DD-RSH-CAM run on Ge₂STeSe₂ (Cm), at the lattice parameters of Si₂STeSe₂ finished: computed lowest direct bandgap = 1.959 eV
r2SCAN run on cubic double perovskite NbAlSr₂O₆ finished: cell length a = 7.787 Å, theoretical density = 5.501 g cm⁻³, average distance from each atom to its closest neighbor = 2.087 Å [experimental value: a = 7.779 Å (295 K, X-ray powder diffraction)]